| crystal | symmetry | case | experimental value | functional | remark | result |
|---|---|---|---|---|---|---|
| Ce3FeN | Pm-3m | - | - | DFT-PBEsol | not the ground state | bulk modulus K 81 GPa |
| TiSe2 | Fd-3m | - | TiSe2 (hexagonal, P-3m1): density = 5.26 g/cm³ | DFT-r2SCAN | - | mass density 5.046 g/cm³; mean nearest-neighbour distance 2.560 angstrom; unit-cell edge length a 10.27 angstrom; Se-site bond length averaged over the 3 nearest neighbours 2.560 angstrom |
| AsTe2 | C2/m | +4.5% shear strain between [001] and [010] | - | rSCAN | - | calculated electronic band gap 0.00 eV |
| orthorhombic Sc<sub>2</sub>S<sub>2</sub>Te | Immm | under biaxial strain of +3% in the (100) plane | - | DFT-r2SCAN | - | mean atomic volume 26.3 A^3/atom |
| wurtzite CdSe | P63mc | +1.6% biaxial strain in the (11-20) plane | - | DFT-r2SCAN | - | energy relative to the unstrained structure 2.922 meV atom⁻¹; avg. in-plane stress (+ = tension) 1.151 GPa |
| hexagonal Zn<sub>3</sub>LaAg<sub>2</sub> | P6/mmm | - | - | DFT-PBEsol | - | calculated electronic band gap 0.00 eV |
| tetragonal InAuSb<sub>2</sub> | P4/mmm | - | - | DFT-HSE06 | - | density of states N(E) averaged over approximately E<sub>F</sub> ± 0.2 eV 0.395 states/eV per atom |
| tetragonal AlGa<sub>2</sub>ScN<sub>4</sub> | P-42m | under biaxial strain of -0.8% in the (100) plane | - | PBE0 | - | calculated E<sub>g</sub>^dir 4.849 eV |
| SnPb3Ge4 | P3m1 | - | - | PET-MAD-S 1.6 (machine-learned potential) | - | G<sub>VRH</sub> 17.56 GPa; polycrystalline Young's modulus (Hill) 46.54 GPa; C<sub>11</sub> 66.19 GPa; C<sub>12</sub> 31.19 GPa; C<sub>13</sub> 32.72 GPa; C<sub>33</sub> 74.07 GPa |
| tetragonal Ga<sub>2</sub>La<sub>3</sub> | I4/mmm | (001) in-plane biaxial strain of +3%, no out-of-plane cell relaxation | - | SCAN+rVV10 | - | calculated electronic band gap 0.00 eV |
| BiSbTe2I2 | Pm | - | - | DFT (LDA) | doubtful: it includes the strain energy of another functional's geometry | mixing enthalpy with respect to P3m1 BiTeI and P3m1 SbTeI 0.630 meV atom⁻¹ |
| Pt3S4Se2 | C2/m | - | - | r2SCAN+D3(BJ) | - | average distance from Se to its 3 nearest neighbors 2.496 angstrom |
| orthorhombic InPt<sub>2</sub>Al | Cmcm | with the lattice vectors of MgPt<sub>2</sub>In | - | DFT-r2SCAN | - | mean nearest-neighbour distance 2.695 angstrom; Al-site bond length averaged over the 12 nearest neighbours 2.885 angstrom |
| InGa2As3 | Pmm2 | - | - | DFT-r2SCAN | - | unit-cell edge length a 4.105 angstrom; unit-cell edge length b 12.34 angstrom; cell length c 5.818 angstrom; mass density 5.396 g/cm³; mean nearest-neighbour distance 2.487 angstrom |
| monoclinic Ca<sub>4</sub>Se<sub>2</sub>BrCl<sub>3</sub> | Cm | - | - | PET-OMAD-S+D3(BJ) (machine-learned potential) | - | frequency of the lowest Γ-point optical mode (negative values denote imaginary frequencies) 72.79 cm^-1 |
| tetragonal In<sub>2</sub>Zn<sub>2</sub>Sc<sub>3</sub>Lu | I4mm | - | - | PET-OMAD-S (machine-learned potential) | - | G<sub>VRH</sub> 33.35 GPa; polycrystalline Young's modulus (Hill) 86.74 GPa; largest normal-mode wavenumber at the simulation cell's Brillouin-zone center 227.2 cm^-1; mixing enthalpy with respect to P4/mmm Sc<sub>2</sub>ZnIn and P4/mmm Lu<sub>2</sub>ZnIn 20.14 meV atom⁻¹; isotropic Poisson ratio (VRH) 0.300; polycrystalline longitudinal sound velocity 4.140 km s⁻¹ |
| alpha-GeTe | - | +1% strain along [1-100], no Poisson relaxation | - | DFT-HSE06 | - | frequency of the lowest Γ-point optical mode (negative values denote imaginary frequencies) 101.9 cm^-1 |
| orthorhombic RuAl<sub>2</sub> | Pmmm | - | - | rev-vdW-DF2 | - | density of states N(E) averaged over approximately E<sub>F</sub> ± 0.2 eV 0.189 states/eV per atom |
| In4PAs2Sb | P-4m2 | - | - | DFT-r2SCAN | - | frequency of the lowest Γ-point optical mode (negative values denote imaginary frequencies) 40.22 cm^-1 |
| In4Si3GeO14 | P1 | - | - | DFT-PBEsol | doubtful: the cell isn't fully relaxed | static k value 10.9 |
| tetragonal CdHf | P4/nmm | - | - | DFT-PBEsol | - | ρλ figure of merit for c-axis transport 17.80 10⁻¹⁶ Ω m² |
| orthorhombic CuSnAl | Ima2 | - | - | DFT-r2SCAN | - | formation energy 0.06 eV per atom |
| rock-salt TaC | Fm-3m | - | - | AM05 | - | density of states N(E) averaged over approximately E<sub>F</sub> ± 0.2 eV 0.304 states/eV per atom; average Fermi velocity 9.740 10⁵ m/s |
| trigonal SnAuAs | P3m1 | - | - | DFT-PBEsol | without LO-TO splitting | highest optical phonon frequency at Γ 136 cm^-1 |
| tetragonal CaRbCsH<sub>4</sub> | I4mm | strained +3% in shear between [100] and [001] | - | DFT-r2SCAN | - | energy relative to the unstrained structure 0.495 meV atom⁻¹; shear stress τ 0.237 GPa |
| orthorhombic BSF | Amm2 | - | - | PBEsol+D3(BJ) | - | frequency of the lowest Γ-point optical mode (negative values denote imaginary frequencies) 90.67 cm^-1 |
| LiSrCuF6 | P312 | - | - | DFT-PBEsol | - | maximum local spin moment 1.129 μ_B |
| orthorhombic Ge<sub>3</sub>Si<sub>2</sub>C<sub>3</sub> | Fmm2 | - | - | HSE12+SOC | - | calculated electronic band gap 1.12 eV |
| monoclinic CsC<sub>2</sub>O<sub>2</sub> | C2/m | +1.2% uniaxial strain parallel to [010] | - | DFT-r2SCAN | - | static k value 5.9 |
| TeSbI | P21/m | - | TeSbI (C2/m): volume = 34.63 Å³/atom (diffraction) | DFT (LDA) | - | mean atomic volume 35.0 A^3/atom |
| monoclinic Mg<sub>3</sub>CaC<sub>6</sub> | Pm | - | - | DFT-r2SCAN | - | average distance from Mg to its 5 nearest neighbors 2.332 angstrom; average distance from Ca to its 5 nearest neighbors 2.473 angstrom |
| InSbO4 | Cmcm | - | - | DFT-PBEsol | - | formation energy -1.32 eV per atom |